L12 Pd₃Fe
functional: r2SCAN+D4
volume per atom: 14.3 Å³/atom

cubic BaB₆ (Pm3̄m)
functional: r2SCAN+D3
volume per atom: 11.0 Å³/atom
lab value: volume 11.11 Å³/atom (diffraction)

hexagonal Cs₂W₃O₁₂Te (P6₃)
functional: BLYP
volume per atom: 17.9 Å³/atom
lab value: volume 16.03 Å³/atom (296 K, diffraction)

L12 Ni₃Fe (Pm3̄m)
functional: r²SCAN
volume per atom: 10.8 Å³/atom
lab value: volume 11.14 Å³/atom (diffraction)

orthorhombic ZnTmCsTe₃ (Cmcm)
functional: GGA-PBE
volume per atom: 37.0 Å³/atom
lab value: volume 34.86 Å³/atom (153 K, diffraction)

cubic SiAs₂
functional: r²SCAN
volume per atom: 18.5 Å³/atom
lab value: volume 18.21 Å³/atom (diffraction)

orthorhombic CrCl₂ (Pnnm)
functional: PBE+D3
remark: D3 may have made this false
volume per atom: 21.4 Å³/atom
lab value: volume 23.00 Å³/atom (diffraction)

Tm2ZnS4 (Pnma)
functional: RPBE
volume per atom: 24.2 Å³/atom
lab value: volume 23.21 Å³/atom (diffraction)

Dy4GaSbS9 (Aea2)
functional: GGA-PBEsol
volume per atom: 21.0 Å³/atom
lab value: volume 21.73 Å³/atom (293 K, diffraction)

OsGe2 (C2/m)
functional: GGA-PBEsol
volume per atom: 15.5 Å³/atom

InTi₂C MAX phase
functional: MS2
volume per atom: 14.8 Å³/atom

antifluorite K₂Se
functional: rev-vdW-DF2
volume per atom: 37.3 Å³/atom
lab value: volume 37.69 Å³/atom (diffraction)

orthorhombic CdTmCsTe₃ (Cmcm)
functional: HSE06+D3
volume per atom: 34.3 Å³/atom
lab value: volume 36.54 Å³/atom (293 K, diffraction)

MnGa4 (Im-3m)
functional: r2SCAN+D3
volume per atom: 17.0 Å³/atom

α-Mo₃Bi₂O₁₂
functional: r2SCAN+D3
remark: D3 may have made this false
volume per atom: 13.9 Å³/atom
lab value: volume 14.13 Å³/atom (296 K, diffraction)

orthorhombic CeSi (Pnma)
functional: revPBE+D3
volume per atom: 22.0 Å³/atom
lab value: volume 24.42 Å³/atom (diffraction)